| Compound | Symmetry | Case | Method | Remark | Result | experiment |
|---|---|---|---|---|---|---|
| trigonal BeCdSSe | P3m1 | - | PET-OMAD-S (machine-learned potential) | - | formation energy -0.64 eV per atom | - |
| monoclinic PbZrSr2O6 | C2/m | - | GGA-PBE | - | mean distance from the Pb site to its 6 nearest neighbours 2.188 Å | - |
| rhombohedral CdSnP2 (cadmium tin phosphide) | R3m | +1.5% uniaxial deformation along [0001] | GGA-PBE | - | density of states within about 0.2 eV of the Fermi level 0.137 states/eV per atom; mean Fermi velocity 3.202 10⁵ m/s; energy relative to the unstrained cell 1.525 meV/atom; uniaxial stress, positive in tension 1.172 GPa | - |
| α-germanium nitride | - | +2% biaxial strain in (10-10), no Poisson relaxation | r²SCAN | doubtful | hole mass (harmonic mean over directions) 1.432 m_e | - |
| trigonal NbSbI | P3m1 | in the NbAsI lattice | DFT-LDA | - | density of states within about 0.2 eV of the Fermi level 0.762 states/eV per atom; mean Fermi velocity 3.946 10⁵ m/s | - |
| orthorhombic TiZr3Se8 | Pmm2 | - | GGA-PBEsol | - | formation energy -1.15 eV per atom | - |
| cubic perovskite yttrium orthoaluminate | - | - | r²SCAN | - | volume 10.0 Å³ per atom | YAlO3 (P63/mmc): volume = 12.34 Å³/atom (diffraction) |
| rhombohedral Li3SI | R3 | - | HSE06@PBE | - | calculated smallest direct gap 4.492 eV | - |
| rhombohedral CdMg4Se5 | R3m | - | GGA-PBE | - | lattice constant a 4.269 Å; lattice constant c 52.22 Å; density 3.654 g/cm³; mean distance to the nearest neighbour 2.602 Å | - |
| rhombohedral Ge7Si3 | R3m | - | HSE | - | calculated smallest direct gap 1.107 eV | - |
| Co2RuO4 | Imma | - | HSEsol | - | calculated band gap 0.00 eV | - |
| tetragonal TiLaAgO4 | I4mm | - | r2SCAN+rVV10 | - | calculated smallest direct gap 2.632 eV | - |
| orthorhombic Ga4Zn | Ccce | in the AuGa4 lattice | r²SCAN | doubtful | calculated band gap 0.00 eV | - |
| tetragonal Os2TiMgC4 | P4mm | - | PET-OMat-S (machine-learned potential) | - | volume 12.0 Å³ per atom | - |
| monoclinic Al4Mo6Nb5Ta | C2 | (001)-plane biaxial strain: -2.4% | r²SCAN | - | density of states within about 0.4 eV of the Fermi level 0.779 states/eV per atom; energy relative to the unstrained cell 27.23 meV/atom; mean in-plane stress, positive in tension -11.33 GPa | - |
| orthorhombic Sn2MgO5 | Cmcm | +2% uniaxial deformation along [010] | rigid-ion Morse (force field) | - | volume 13.1 Å³ per atom | - |
| rhombohedral Sn4S5Se3 | R3m | - | GLLB-SC | - | hole mass (harmonic mean over directions) 0.758 m_e | - |
| RbKHgO2 | I4mm | +2.4% uniaxial strain along [001], other dimensions held | GGA-PBE | - | static dielectric constant 8.2 | - |
| W4S7Se | Pm | +1% uniaxial strain along [010] | GFN1-xTB (tight binding) | - | electron effective mass 0.62 electron masses | - |
| monoclinic Sn2CGe | Pm | at a pressure of 3 GPa | r²SCAN | doubtful | density of states within about 0.2 eV of the Fermi level 0.351 states/eV per atom | - |
| tetragonal Ga2AsBi | P-4m2 | in the Ga2AsSb lattice | GGA-PBEsol | - | mean distance to the nearest neighbour 2.511 Å; mean distance from the Bi site to its 4 nearest neighbours 2.640 Å | - |
| tetragonal CrBaSb2 | I4/mmm | - | GGA-PBE | not the ground state | formation energy -0.40 eV per atom | - |
| RuCoSi4 | R-3m | - | SevenNet-l3i5 (machine-learned potential) | - | bulk modulus 158 GPa | - |
| half-Heusler lithium zinc phosphide | - | +2.25% uniaxial deformation along [110] | PET-MAD-S 1.6 (machine-learned potential) | - | energy relative to the unstrained cell 3.288 meV/atom; uniaxial stress, positive in tension 2.902 GPa | - |